Calculated properties

With HSEsol, we obtain for Cd incorporated on the Co sublattice (CdCo) (site 1 of 2) in YCo3O6 [C2/m] (1 in 9) a calculated widest gap near the Fermi level of 2.810 eV, a calculated gap between filled and empty levels of 0.486 eV, a net spin moment of the cell of 1 μB and a largest spin moment on one atom of 0.188 μB.

Calculations on CdHgZn2S4 [Pm] with HSE06 yield a calculated widest gap near the Fermi level of 1.841 eV and a calculated gap between filled and empty levels of 1.841 eV.

Calculations on NbZn15Se16 [I-43m] with HSE06 (remark: doubtful: the moment doesn't fit the electron count, so bands are partly filled on this k-mesh) yield a calculated widest gap near the Fermi level of 1.369 eV, a calculated gap between filled and empty levels of 0.000 eV and a largest spin moment on one atom of 0.977 μB.

Calculations on Cd2Hg2ZnS5 [I-4m2] with r2SCAN yield a calculated widest gap near the Fermi level of 0.885 eV and a calculated gap between filled and empty levels of 0.885 eV.

Calculations on Nb incorporated on the vanadium sublattice (Nb_{V}) in Sr2V2O7 [C2/m] (1 in 6) with HSE06 yield a calculated widest gap near the Fermi level of 5.082 eV and a calculated gap between filled and empty levels of 5.082 eV. When undoped Sr2V2O7 (P-1) is measured, the band gap is 2.97 eV (powder, UV-visible absorption edge).

With HSE06, we obtain for Rh incorporated on the Ni sublattice (RhNi) in Rb3NiO2 [P4_2/mnm] (1 in 4) a calculated widest gap near the Fermi level of 2.492 eV and a calculated gap between filled and empty levels of 2.492 eV.

Calculations on As incorporated on the O sublattice (AsO) (4-fold site) in Ca2SnO4 [Pbam] (1 in 16) with HSE06+SOC yield a calculated widest gap near the Fermi level of 1.224 eV, a calculated gap between filled and empty levels of 1.224 eV, a net spin moment of the cell of 0.988 μB, a largest spin moment on one atom of 0.385 μB and a largest orbital moment on one atom, in size of 0.026 μB. In the lab, undoped Ca2SnO4 (Pbam) shows a band gap of 5.05 eV.

With r2SCAN, we obtain for Sb incorporated on the Te sublattice (SbTe) in ZrOTe [P4/nmm] (1 in 8) a calculated widest gap near the Fermi level of 0.334 eV and a calculated gap between filled and empty levels of 0.000 eV.

With MS-B86bl, we obtain for Bi incorporated on the Sr sublattice (BiSr) in orthorhombic SrSnO3 [Pnma] (1 in 8) a calculated widest gap near the Fermi level of 2.224 eV and a calculated gap between filled and empty levels of 0.000 eV. Experimentally, SrSnO3 (Pnma) has an optical gap of 3.88 eV (298 K, direct allowed, undoped sample, UV-visible absorption).

Calculations on WMoS2Se2 [Pmn2_1] with PBEsol yield a calculated widest gap near the Fermi level of 0.921 eV and a calculated gap between filled and empty levels of 0.921 eV. In experiments on WMoS2Se2 (alloy, P63/mmc), the optical gap is 1.74 eV (nanostructure, UV-Vis absorbance).

Calculations on NaAuO2 [Cmcm] with PBEsol+U yield a calculated widest gap near the Fermi level of 1.004 eV and a calculated gap between filled and empty levels of 1.004 eV.

With GW (G0W0@r2SCAN), we obtain for Ga4Al2N5P [R3] a calculated widest gap near the Fermi level of 3.278 eV and a calculated gap between filled and empty levels of 3.278 eV.

With revM11, we obtain for neutral S on the Se site (SSe) (site 3 of 4) in Pb8SSe7 [Pmmm] (32-atom cell) a calculated widest gap near the Fermi level of 5.583 eV and a calculated gap between filled and empty levels of 5.583 eV.

Calculations on a neutral Al vacancy (next to 3 As and 1 Sb) in InAl3As3Sb [P1] (32-atom cell) with HSE06 yield a calculated widest gap near the Fermi level of 1.104 eV and a calculated gap between filled and empty levels of 0.000 eV.

With r2SCAN, we obtain for a neutral S vacancy (site 1 of 2) in Cd6S4SeTe [R3] (24-atom cell) a calculated widest gap near the Fermi level of 1.494 eV and a calculated gap between filled and empty levels of 1.494 eV.

With rev-vdW-DF2, we obtain for Ta incorporated on the Ti sublattice (TaTi) (site 3 of 3) in PbTi3O7 [P2_1/m] (1 in 12) a calculated widest gap near the Fermi level of 2.178 eV and a calculated gap between filled and empty levels of 0.000 eV.